First-principles data

BiAsO3 (space group Cc) | HSEsol | volume per atom: 17 A^3/atom
Ta3C2S2 (space group R-3m, no. 166) | vdW-DF3-opt2 | volume per atom: 14 A^3/atom
Cs4NiPdSbP3 (space group P21/m, no. 11) | r2SCAN | volume per atom: 33 A^3/atom
RbNaAl2Te4 (space group P4/mcc, no. 124) | r²SCAN+rVV10 | volume per atom: 31 A^3/atom
NaCaMgAlS4 (space group Pc, no. 7) | r2SCAN | volume per atom: 21 A^3/atom
Mg7Si8O22(O2) (space group C2/m, no. 12) | r2SCAN | volume per atom: 12 A^3/atom
sulvanite Cu3VS4 (space group P-43m) | r2SCAN | volume per atom: 19 A^3/atom [experiment: volume 19.59 Å³/atom (diffraction)]
Mn3Ni2Zn (space group P-3m1) | r2SCAN | volume per atom: 13 A^3/atom
Na2Hf3S6 (space group C2/m, no. 12) | r2SCAN | volume per atom: 21 A^3/atom
ThPt4Si (space group P6/mmm, no. 191) | PBEsol | volume per atom: 18 A^3/atom
LiScS2 (space group P63mc) | r²SCAN+rVV10 | volume per atom: 19 A^3/atom
BaSr2HgHf2Zr2O12 (space group C2, no. 5) | r2SCAN | volume per atom: 14 A^3/atom